Calculated properties

According to r2SCAN+rVV10, Ta₃SiC₂S₄ (P3̄m1, no. 164) has a calculated E_g of 0.00 eV.

At the r²SCAN level, LiRbSe (P4/nmm, no. 129) shows a calculated E_g of 2.95 eV.

At the r²SCAN level, Al₂Li (Fd3̄m, no. 227) shows a calculated E_g of 0.00 eV.

According to HSE06, Sb₃O₆B (R3, no. 146) has a calculated E_g of 4.39 eV.

According to HSE06, MgLa₂O₄ (Cmce, no. 64) has a calculated E_g of 4.67 eV.

According to HSE06, InN₂O₆F (P1̄, no. 2) has a calculated E_g of 4.51 eV.

According to DD-r2SCANH with spin-orbit coupling, TlHF₂ (I4/mcm, no. 140) has a calculated E_g of 6.01 eV.

According to HSE06, V₂ZrO₆Br₂ (P3̄m1, no. 164) has a calculated E_g of 2.71 eV.

According to HSE06, GeS (Imm2, no. 44) has a calculated E_g of 1.28 eV. In the lab, GeS (Pnma) shows a band gap of 1.77 eV (298 K).

According to G0W0 with spin-orbit coupling, CaHSI (Ima2, no. 46) has a calculated E_g of 5.99 eV.

According to HSE06, ThZn₂BaO₅ (P4/mmm, no. 123) has a calculated E_g of 2.97 eV.

At the GW (G0W0@r2SCAN) level, SrNb2WSe6 (P-62m) (start: r²SCAN) shows a calculated E_g of 1.52 eV.

At the DD-r2SCANH with spin-orbit coupling level, Cs3NaO (P63/mmc) shows a calculated E_g of 0.84 eV.

At the HSE06 level, HgF (I4/mmm) shows a calculated E_g of 2.33 eV.

According to HSE06, 3R-ZrCl2 (R3m) has a calculated E_g of 1.39 eV.

According to r2SCAN+rVV10, RbCs₃O₂ (R3̄m, no. 166) has a calculated E_g of 1.28 eV.

According to HSE06, Ga2PSe (P-3m1) has a calculated E_g of 1.27 eV.

According to HSE06, SnLiF₃ (R3m, no. 160) has a calculated E_g of 4.89 eV.

According to HSE06, H₂B₂P₂O₇ (C2, no. 5) has a calculated E_g of 8.00 eV.

According to HSE06, HgLiSI (Pna2₁, no. 33) has a calculated E_g of 3.49 eV.

According to r2SCAN+rVV10, XeICl (P2₁/c, no. 14) has a calculated E_g of 1.68 eV.

At the HSE06 level, Ni₂KS₃ (R3̄m, no. 166) shows a calculated E_g of 1.37 eV.

According to r²SCAN, AuTh2ON (I-4m2) has a calculated E_g of 0.00 eV.

According to r²SCAN, TiZrO₄ (P2₁2₁2, no. 18) has a calculated E_g of 3.15 eV. When TiZrO4 (alloy, Pbcn) is measured, the band gap is 3.65 eV (diffuse reflectance at room temperature).